DFT results

Crystal & Space group & Case & Functional & Cell volume per atom [Å3/atom] & experimental value \\
\hline
CrAu$_6$In & P4/mmm & AFM, alternating (001) planes & DFT-r2SCAN & 17.8 & - \\
In$_6$GaP$_2$Sb$_5$ & R3m & under 3 GPa & DFT-PBEsol & 29.4 & - \\
YRu$_4$Si$_6$ & I$\bar{4}$2m & - & DFT-r2SCAN & 16.1 & - \\
Ta$_7$Pd$_6$ & R$\bar{3}$m & - & EAM (force field) & 17.4 & - \\
CdSn$_3$Se$_4$ & R$\bar{3}$m & 25% unlike-species pairs, R3m ordering & DFT-PBEsol & 25.4 & - \\
KSbTe$_2$ & R3m & - & PBE0 & 35.6 & - \\
Mn3Co5 & Pmm2 & - & DFT-PBEsol & 10.0 & - \\
CoPt$_3$ & P4/mmm & - & PET-OMat-S (machine-learned potential) & 14.5 & CoPt3 (Pm-3m): volume = 14.06 Å³/atom (diffraction) \\